Q: What does MACE-MPA-0 (machine-learned potential) give for SiSe2 (space group C2/c, monoclinic)?
A: The enthalpy of formation is -0.2 eV atom⁻¹.
As measured, SiSe2 (Ibam) has a formation enthalpy of -180 kJ/mol (298 K, thermochemical tables).

Q: What does DFT-r2SCAN give for Ni3CuO (space group Pm-3m)?
A: The enthalpy of formation is -0.2 eV atom⁻¹.

Q: What does r²SCAN+rVV10 give for NiSb4Te7 (space group P-3m1, trigonal)?
A: The enthalpy of formation is -0.1 eV atom⁻¹.

Q: What does DFT-r2SCAN give for CSi4 (space group Imm2, orthorhombic)?
A: The enthalpy of formation is 0.2 eV atom⁻¹.